Task: estimate the WC result for ordered Mg0.25Zn0.75O [Amm2].
Answer: orientationally averaged effective hole mass (harmonic average) 0.692 m0

Q: What does r2SCAN give for B2 PdAl?
A: The D(E) averaged from about 0.2 eV below to about 0.2 eV above E_F is 0.299 states/eV per atom, the Fermi-surface average of v_F is 10.42 10⁵ m/s, the VRH shear modulus G is 59.96 GPa, the aggregate Young's modulus Y (VRH) is 161.3 GPa, the single-crystal elastic constant C11 is 214.9 GPa and the single-crystal elastic constant C12 is 152.2 GPa.

Q: What does HSE06@PBE give for Cd2ZnS3 [I-4m2] (+1% uniaxial strain along [100])?
A: The calculated minimum direct band gap is 2.237 eV.

Task: estimate the PBE+D3(BJ) result for MnBi2Te4 [R-3m] (-4.5% [11-20] uniaxial strain, lateral dimensions fixed).
Answer: net spin moment 0.71 μ_B/atom

Q: What does LAK give for TaMoN2 [P-3m1] (+1.6% biaxial strain parallel to (10-10))?
A: The D(E) averaged from about 0.2 eV below to about 0.2 eV above E_F is 0.417 states/eV per atom, the Fermi-surface average of v_F is 5.837 10⁵ m/s, the E_strained − E_unstrained is 10.66 meV atom⁻¹ and the half-trace of the in-plane stress tensor (compression negative) is 10.15 GPa.

In the lab, MnCoGe (P63/mmc) shows a saturation moment per atom of 0.92 μB (Ni2In type, approximate).
Task: estimate the r2SCAN result for MnCoGe [P63/mmc].
Answer: net spin moment 1.36 μ_B/atom

Q: What does r2SCAN give for In6PAs5 [P3m1]?
A: The lattice parameter a is 4.296 Å, the c is 21.04 Å, the density is 5.407 g/cm3, the avg. NN distance r_NN is 2.621 Å, the shortest P nearest-neighbour distance is 2.563 Å and the maximum first-shell bond length around phosphorus is 2.603 Å.

Task: estimate the r2SCAN+SOC result for MoSiC2 [P3m1] (+3% biaxial strain parallel to (10-10)).
Answer: Fermi-surface average of v_F 3.552 10⁵ m/s, E_strained − E_unstrained 28.34 meV atom⁻¹ and half-trace of the in-plane stress tensor (compression negative) 12.62 GPa

Task: estimate the SevenNet-0 (machine-learned potential) result for Cs6O2BrI [P4/mmm].
Answer: single-crystal elastic constant C44 6.66 GPa

Q: What does r2SCAN give for SmCo2Al3 [P6/mmm] (+0.5% biaxial strain parallel to (0001)) (remark: doubtful: the run may have ended in a false, metastable or unconverged electronic or spin state)?
A: The D(E) averaged from about 0.2 eV below to about 0.2 eV above E_F is 1.753 states/eV per atom, the spin polarisation in the vicinity of the Fermi level is 37.15 % and the largest on-site spin moment is 5.331 Bohr magnetons.

Experimentally, LaNbO4 (C2/c) has a volume of 13.85 Å³/atom (diffraction).
Task: estimate the SCAN result for LaNbO4 (lanthanum orthoniobate) [P-4m2].
Answer: V/N 12.5 A^3/atom

Q: What does PBEsol give for ZrGeSiO6 [P2]?
A: The electron effective mass m* is 0.74 m0.

Task: estimate the PBEsol result for ordered Sn0.5625Si0.4375 [Cm] (+1.2% biaxial strain parallel to (001)).
Answer: V/N 28.1 A^3/atom

As measured, PtFe3 (Pm-3m) has an ordered moment of 2.7 μB (for Fe).
Task: estimate the WC result for PtFe3 [P4/mmm].
Answer: D(E) averaged from about 0.2 eV below to about 0.2 eV above E_F 0.968 states/eV per atom, spin polarisation in the vicinity of the Fermi level -53.29 % and largest on-site spin moment 2.740 Bohr magnetons

Q: What does PBE give for NiGe [Pm-3m]?
A: The D(E) averaged from about 0.2 eV below to about 0.2 eV above E_F is 0.525 states/eV per atom, the Fermi-surface average of v_F is 6.337 10⁵ m/s, the VRH shear modulus G is 12.12 GPa, the aggregate Young's modulus Y (VRH) is 35.32 GPa, the single-crystal elastic constant C11 is 159.6 GPa and the single-crystal elastic constant C12 is 124.6 GPa.

Task: estimate the PBE result for TaNbTiSi6 [P2].
Answer: formation energy per atom -0.55 eV per atom